Simulation summary

crystal & symmetry & case & method & remark & result & expt. \\
\hline
Au₄RuSc₅ & P4/mmm, tetragonal & Lu replacing Sc (site 1 of 3), 10% Lu doping & hybrid DFT (HSE06) & - & density of states within about 0.4 eV of the Fermi energy 0.475 states/eV per atom & - \\
MoWS₄ & - & neutral S-on-W antisite defect in a sheet, calculated in a cell of 24 atoms & DFT (r2SCAN) & - & VBM depth below vacuum 5.7 eV & - \\
NiZr₂P₂ & P6₃/mmc, hexagonal & - & DFT (r2SCAN) & - & lattice constant a 3.753 angstrom; cell length c 13.16 angstrom; ρ 6.271 g cm⁻³; average nearest-neighbour interatomic distance 2.431 angstrom; shortest interatomic distance d_min 2.167 angstrom & a = 3.772, c = 12.886 Å (hexagonal NiZr2P2 type, 300 K, powder XRD) \\
La6IrP2Se3 & P-1 & - & DFT-PBEsol & - & density of states within about 0.4 eV of the Fermi energy 0.514 states/eV per atom & - \\
B2 PdAl & Pm-3m & Ge substituting for Pd, 1 in 16 & rev-vdW-DF2 & - & density of states within about 0.4 eV of the Fermi energy 0.303 states/eV per atom & - \\
RhCaN & P4₂/mmc, tetragonal & neutral C interstitial, calculated in a cell of 24 atoms & r²SCAN+SOC & - & density of states within about 0.4 eV of the Fermi energy 0.396 states/eV per atom & - \\
Al₅Ag₄ (100) & I4/mmm, tetragonal & d_slab = 12.8 Å & DFT (LDA) & - & theoretical Eg 0.0 eV & - \\
Y₄N₂S₂Se & C2/m, monoclinic & - & hybrid DFT (HSE06) & - & cell volume per atom 22 Å³/atom & - \\
PtS (platinum(II) sulfide) & P4₂/m, tetragonal & - & r²SCAN+rVV10 & - & theoretical width of the largest electronic gap close to EF 0.474 eV; theoretical HOMO-LUMO energy gap ΔEHL 0.474 eV & PtS (P42/mmc): optical gap 0.8 eV (300 K, direct) \\
Ge₁₅C & P1, triclinic & neutral Ge monovacancy (site 11 of 15), calculated in a cell of 32 atoms & hybrid DFT (HSE06) & - & density of states within about 0.4 eV of the Fermi energy 0.133 states/eV per atom & - \\
Os₄Mo₄V₅Ta₃ & P4̄3m, cubic & - & DFT-PBEsol & - & cell volume per atom 15 Å³/atom & - \\
NbTi₂Ge₆ & - & (001)-oriented slab, thickness ≈ 14 Å, indexed as {0001} in the underlying hexagonal cell, Mo substituted for the outermost Ti & DFT (r2SCAN) & - & E_vac − EF 4.5 eV & - \\
elpasolite CuNaRb₂F₆ & - & Zn replacing Cu, on 1 of 4 sublattice sites & DFT-PBEsol & doubtful: two programs disagree under PBEsol & substitution energy -1.2 eV & - \\
KCs₃S₂ & P4̄m2, tetragonal & neutral Cs monovacancy (site 1 of 3), calculated in a cell of 24 atoms & DFT (r2SCAN) & - & mean radial shift ⟨Δr⟩ of the defect's first neighbours (negative if inward) 0.139 angstrom; largest displacement of a host atom 0.282 angstrom & - \\
Li₂Na₂Cs₄Te₃Se & Fmm2, orthorhombic & - & PET-OMat-S+D3(BJ) (machine-learned potential) & - & shear sound speed (polycrystalline) 1.427 km/s; ΘD (elastic) 144.8 K & - \\
Ba₂PI & R3̄m, rhombohedral & - & DFT-PBEsol & - & cell volume per atom 39 Å³/atom & - \\
HfTlS₂F (100) & P2₁/m, monoclinic & d_slab = 15.0 Å & TM & - & theoretical direct gap Eg,dir 1.582 eV & - \\
fluorite-type Sn₂Pt & - & Cd replacing Pt, on 1 of 8 sublattice sites & DFT (r2SCAN) & doubtful & substitution energy 2.5 eV & - \\
Ba2Au5Ga & - & (100) film, about 10 Å thick (on the ordered crystal's own axes), with Zn for the outermost Au & DFT-PBEsol & - & average nearest-neighbour interatomic distance 2.735 angstrom; thickness t measured between outermost atomic centres 8.797 angstrom; separation between a replacement atom and the closest atom in the rest of the thin film 2.633 angstrom & - \\
CuO₂ (copper peroxide) & R3̄m, rhombohedral & two-dimensional crystal, 4 monolayers & r²SCAN+D3(BJ) & - & cleaving energy 0.6 J/m² & - \\
Sc₂SiS & Cmcm, orthorhombic & neutral Sc monovacancy (7-fold site), calculated in a cell of 32 atoms & DFT (r2SCAN) & - & mean radial shift ⟨Δr⟩ of the defect's first neighbours (negative if inward) -0.054 angstrom; largest displacement of a host atom 0.075 angstrom & - \\
Ti2Ag & I4/mmm & Sb substituting for Ag, 1 in 9 & DFT-PBEsol & - & substitution energy -0.7 eV & - \\
Li₂Rb₃CsSb₂ & Pm, monoclinic & - & PBE0 & - & optical absorption threshold at 10 per micron 2.797 eV; reflectance R at λ = 589 nm 20.94 %; refractive index at 589 nm 2.687; extinction coefficient k at 589 nm 0.009; refractive index at 193 nm 1.116; extinction coefficient k at 193 nm 1.105 & - \\
Ru₇Ti₅ & P3̄m1, trigonal & - & DFT (r2SCAN) & - & density of states within about 0.4 eV of the Fermi energy 1.044 states/eV per atom & - \\